DFT results

Calculations on TlBiS2 [R-3m] with PBE0@PBE yield a calculated E_gap of 1.10 eV. Measurements on it find a band gap of 0.4 eV.
With PET-OMat-S (machine-learned potential), we obtain for CuPt-type Ga2AsSb (constrained to the Al2AsSb lattice) a lowest ω_opt(Γ) (< 0 if imaginary) of 49.15 cm⁻¹.
Calculations on TiN (ε_biax = -1.5% in the (001) plane) with GGA-PBEsol yield a density of states within about 0.2 eV of the Fermi energy of 0.390 states/eV per atom, a mean Fermi velocity ⟨v_F⟩ of 7.477 10⁵ m/s, an E(ε) − E(0) of 9.456 meV/atom and a direction-averaged in-plane stress σ_ip (positive for tension) of -11.58 GPa.
With PET-OMAD-S (machine-learned potential), we obtain for Sb2Pb2O7 [Fd-3m] (-1% uniaxial strain along [110]) an E(ε) − E(0) of 0.764 meV/atom and a uniaxial stress (tension positive) of -1.755 GPa.
Calculations on HfWTi2O8 [Cmmm] (-2% uniaxial strain along [100]) with GGA-PBEsol (remark: doubtful) yield an E(ε) − E(0) of 6.591 meV/atom and a uniaxial stress (tension positive) of -9.642 GPa.
With GGA-PBE, we obtain for trigonal Al2V8C3N3 [P3m1, No. 156] a density of states within about 0.4 eV of the Fermi energy of 0.600 states/eV per atom.
With BKS (force field), we obtain for β-tridymite SiO2 [P63/mmc] (+1.6% biaxial strain in the (10-10) plane, other dimensions held) an E(ε) − E(0) of 10.08 meV/atom and a direction-averaged in-plane stress σ_ip (positive for tension) of 5.794 GPa.
Calculations on MnFe2Pd3Ni6 [Pmm2] (+2.4% biaxial strain in the (001) plane, other dimensions held) with optB88-vdW yield a density of states within about 0.4 eV of the Fermi energy of 0.880 states/eV per atom, a near-E_F spin polarization of -48.28 % and a largest on-site spin moment of 3.555 μB.
Calculations on monoclinic ZrHf2GeO8 [Cm, No. 8] (constrained to the Hf2TiGeO8 lattice) with DFT-LDA (remark: doubtful) yield an orientationally averaged effective hole mass (harmonic average) of 4.422 m_0.
Calculations on orthorhombic Fe3C [Cmcm, No. 63] (pressure: 6 GPa) with GGA-PBE yield a mean atomic volume of 9.1 A^3/atom. When Fe3C (Pnma) at ambient pressure is measured, the volume is 9.69 Å³/atom (280 K, diffraction).
With GGA-PBEsol, we obtain for cubic TiHfBa2O6 [Fm-3m, No. 225] a formation energy from the elements of -3.35 eV per atom.
With PET-OMat-S (machine-learned potential), we obtain for trigonal Zn3Cd2MgO6 [P3m1, No. 156] a lowest ω_opt(Γ) (< 0 if imaginary) of 37.76 cm⁻¹.
Calculations on rhombohedral NbLiSe3 [R-3c, No. 167] with revTPSS (remark: doubtful) yield a density of states within about 0.2 eV of the Fermi energy of 0.162 states/eV per atom.
With r²SCAN, we obtain for HfTi2NbSi4 [Pmmm] a density of states within about 0.2 eV of the Fermi energy of 0.539 states/eV per atom.
Calculations on orthorhombic Ti2VHfO8 [Cmm2, No. 35] (ε_biax = +0.5% in the (100) plane) with LAK yield a net spin moment of 0.08 μB/atom.
Calculations on monoclinic Ti3CN2 [C2/m, No. 12] (ordered variant in C2/m) with r²SCAN yield a formation energy from the elements of -1.70 eV per atom.